ordered Sn0.5Ge0.5 (space group F-43m), -1.5% isotropic strain within the (001) plane
functional: PBEsol
electronic DOS in a window of about ±0.2 eV centered on the Fermi energy: 0.041 states/eV per atom
total energy per atom referenced to zero strain: 3.795 meV per atom
mean in-plane normal stress in the tension-positive convention: -1.354 GPa

rock-salt NaCl (space group Fm-3m)
functional: PBEsol
atomic volume: 22.0 A^3/atom
experimental value: volume = 22.43 Å³/atom (298 K, diffraction)

ordered Al0.75In0.25N (space group Pm-3m), -2% axial strain in the [110] direction
functional: PET-OMat-S (machine-learned potential)
total energy per atom referenced to zero strain: 5.124 meV per atom
axial stress under uniaxial loading (tensile positive): -8.595 GPa

Hf3SnO8 (space group P-4m2)
functional: HSE06
calculated Eg: 4.14 eV

1T-NbSe2 (space group P-3m1), -1% biaxial strain in the (0001) plane
functional: r2SCAN+rVV10
electronic DOS in a window of about ±0.2 eV centered on the Fermi energy: 0.561 states/eV per atom
⟨vF⟩: 4.855 10⁵ m/s
total energy per atom referenced to zero strain: 2.289 meV per atom
mean in-plane normal stress in the tension-positive convention: -1.536 GPa

fluorite TiO2, P = 6 GPa
functional: LDA
atomic volume: 8.7 A^3/atom
experimental value: TiO2 (P42/mnm) at ambient pressure: volume = 10.39 Å³/atom (diffraction)

Li6CSe (space group P-6m2), P = 6 GPa
functional: PBEsol
remark: doubtful
length of lattice vector c: 6.992 Å

ZrScPb2 (space group Pmmm)
functional: PET-OMat-S (machine-learned potential)
atomic volume: 24.4 A^3/atom

Ba2ZrTiO6 (space group Pmm2)
functional: PBE
atomic volume: 14.4 A^3/atom

Hf4TiC2N3 (space group R3m)
functional: r2SCAN
electronic DOS in a window of about ±0.2 eV centered on the Fermi energy: 0.245 states/eV per atom

Eu2IrIn8 (space group P4/mmm)
functional: PBE+U
largest on-site spin moment: 6.730 μB

ordered Si0.5Ge0.5 (space group Pmma), -3% isotropic strain within the (100) plane
functional: Tersoff (force field)
lowest zone-center optical phonon frequency (negative if imaginary): 178.1 cm^-1

W2MoO9 (space group P-3m1), -1.2% isotropic strain within the (11-20) plane
functional: PBEsol
calculated minimum direct band gap: 0.574 eV

Ti3NbCo8 (space group P-4m2), -2% axial strain in the [110] direction
functional: PBEsol
atomic volume: 11.7 A^3/atom

AuCuBr2 (space group P3m1)
functional: PBEsol0
calculated minimum direct band gap: 1.385 eV

GeSb2S2Te2 (space group R3m), +2% isotropic strain within the (0001) plane
functional: LDA
atomic volume: 25.8 A^3/atom

TiNbO4 (space group I-4m2), +1.2% isotropic strain within the (001) plane
functional: vdW-DF
total magnetic moment per atom: 0.11 μB per atom

Cu2AuGa (space group Fm-3m)
functional: SCAN
electronic DOS in a window of about ±0.2 eV centered on the Fermi energy: 0.258 states/eV per atom
⟨vF⟩: 12.43 10⁵ m/s

ScAl2N3 (space group P6_3mc)
functional: HSE06
calculated minimum direct band gap: 4.553 eV

Mg2AsI (space group R3m), -3% axial strain in the [11-20] direction
functional: SCAN
total energy per atom referenced to zero strain: 4.079 meV per atom
axial stress under uniaxial loading (tensile positive): -1.377 GPa

ScCu2InO4 (space group P-3m1)
functional: PBE+U+D3(BJ)-ATM
atomic volume: 13.4 A^3/atom

C (space group Fd-3m)
functional: PBE
remark: doubtful: the result may have an error that comes from the set-up or the analysis
average electron effective mass: 0.40 m0
experimental value: electron mass = 0.386 m_e (diamond, single crystal, conductivity, time-resolved cyclotron resonance)

PbZrO3 (space group Pnma), +1% axial strain in the [010] direction
functional: PBEsol
a: 5.818 Å
b-axis lattice constant: 8.307 Å
length of lattice vector c: 5.787 Å
mass density: 8.228 g/cm^3
avg. NN distance rNN: 2.186 Å
minimum first-shell coordination distance d_min of Zr: 2.097 Å
experimental value: unstrained PbZrO3 (Pbam): density = 8.3 g/cm³

WS2 (space group P63/mmc), +1.2% biaxial strain in the (0001) plane
functional: GFN1-xTB (tight binding)
average electron effective mass: 0.56 m0